## In2Sc3N5 [C2/m]
r2SCAN results
remark: doubtful
orientationally averaged effective hole mass (harmonic average): 0.538 m0

## beta-tin(IV) nitride
LAK results
remark: doubtful
orientationally averaged effective hole mass (harmonic average): 2.567 m0

## trigonal WSSe [P-3m1], two-dimensional structure, 2-layer-thick film
rev-vdW-DF2 results
orientationally averaged effective hole mass (harmonic average): 0.835 m0

## tetragonal NbAsO5 (niobium oxide arsenate) [P4/nmm]
PBE results
remark: doubtful
orientationally averaged effective hole mass (harmonic average): 2.071 m0

## Mg2Hg2ZnTe5 [Cm]
PBEsol results
orientationally averaged effective hole mass (harmonic average): 0.171 m0

## orthorhombic Na4SeSO8 [F222]
LDA results
remark: doubtful
orientationally averaged effective hole mass (harmonic average): 4.123 m0

## rhombohedral ordered MgHf0.5Ti0.5O3 [R3m]
PBEsol results
orientationally averaged effective hole mass (harmonic average): 1.629 m0

## monoclinic ordered K0.5Li0.5NbO3 [C2]
r2SCAN results
remark: doubtful
orientationally averaged effective hole mass (harmonic average): 1.763 m0

## orthorhombic hafnium tin sulfide HfSnS4 [Imma]
GLLB-SC results
remark: doubtful
orientationally averaged effective hole mass (harmonic average): 0.507 m0

## monoclinic BiSbBr6 [C2]
LDA results
orientationally averaged effective hole mass (harmonic average): 2.099 m0
isotropic shear modulus μ (Hill approximation): 6.97 GPa
Hill-averaged Young's modulus: 18.28 GPa
ω_max(Γ) of the simulation cell: 190.1 cm-1

## trigonal Al3In3P3SbAs2 [P31m]
PBE results
orientationally averaged effective hole mass (harmonic average): 0.135 m0
mixing energy relative to InAlPAs and InAlPSb in the P3m1 structure: 1.585 meV/atom
isotropic shear modulus μ (Hill approximation): 31.25 GPa
Hill-averaged Young's modulus: 79.57 GPa
ω_max(Γ) of the simulation cell: 348.8 cm-1

## Ca3SSe2 [P-6m2]
r²SCAN+rVV10 results
orientationally averaged effective hole mass (harmonic average): 0.622 m0

## SnSi2S6 [C2]
PBE+D3 results
remark: doubtful
orientationally averaged effective hole mass (harmonic average): 1.731 m0

## monoclinic BiSbSeTe2 [P21/m], two-dimensional structure, 1L nanosheet
r²SCAN+D3(BJ) results
orientationally averaged effective hole mass (harmonic average): 0.667 m0

## rhombohedral ordered ScAl0.5In0.5O3 [R3]
PBEsol results
orientationally averaged effective hole mass (harmonic average): 1.624 m0

## monoclinic ordered Sn0.5Ge0.25Si0.25O2 [C2]
PBEsol results
orientationally averaged effective hole mass (harmonic average): 4.224 m0

## β-H2NiO2, two-dimensional structure, 2-layer-thick film
rev-vdW-DF2 results
orientationally averaged effective hole mass (harmonic average): 1.124 m0
largest on-site spin moment: 1.584 μB

## Sr2HfSnO6 [I4/m]
rSCAN results
remark: doubtful
orientationally averaged effective hole mass (harmonic average): 1.964 m0

## monoclinic PbHf2Si3N8 [C2]
PBE results
orientationally averaged effective hole mass (harmonic average): 1.872 m0

## monoclinic ordered ZrSn0.5Ge0.5O4 [P2/m]
WC results
orientationally averaged effective hole mass (harmonic average): 1.796 m0

## cubic cesium rubidium tin chloride CsRbSnCl6 [F-43m]
MS2 results
remark: doubtful
orientationally averaged effective hole mass (harmonic average): 1.665 m0

## monoclinic scandium aluminum indium nitride Sc4AlInN6 [C2/m]
PBEsol results
orientationally averaged effective hole mass (harmonic average): 0.479 m0
mixing energy relative to Sc2InN3 and Sc2AlN3 in the Immm structure: 7.702 meV/atom

## hexagonal WS2 (tungsten disulphide) [P63/mmc]
PBEsol results
orientationally averaged effective hole mass (harmonic average): 0.628 m0
expt.: WS2 (single layer, P63/mmc): hole mass = 0.4 m_e (monolayer, film, 110 K, ARPES)

## MoW3O12 [Im-3m]
PBE results
remark: doubtful
orientationally averaged effective hole mass (harmonic average): 1.917 m0

## tetragonal ordered BeTe0.5Se0.5 [P-4m2]
PBEsol+D3 results
orientationally averaged effective hole mass (harmonic average): 0.295 m0

## rhombohedral ordered InSe0.5S0.5 [R3m], two-dimensional structure, 1L nanosheet
r²SCAN+D4 results
orientationally averaged effective hole mass (harmonic average): 3.881 m0

## Sb4Se3Te3 [C2/m], sheet, 1 layer
PBE+D3(BJ) results
remark: doubtful
orientationally averaged effective hole mass (harmonic average): 1.041 m0

## Ga8TeSSe6 [Cm]
r²SCAN+D3(BJ) results
orientationally averaged effective hole mass (harmonic average): 0.321 m0
mixing energy relative to Ga4TeSe3 and Ga4SSe3 in the Cm structure: 4.372 meV/atom

## triclinic Ge6Se7S5 [P1]
LDA results
remark: doubtful
orientationally averaged effective hole mass (harmonic average): 2.521 m0

## Pb3ZrHfTiO9 [Pm]
optB86b-vdW results
orientationally averaged effective hole mass (harmonic average): 0.557 m0

## hexagonal gallium(II) sulfide
GLLB-SC results
orientationally averaged effective hole mass (harmonic average): 0.471 m0

## CuInW2O8 [C2/c]
r2SCAN results
orientationally averaged effective hole mass (harmonic average): 1.968 m0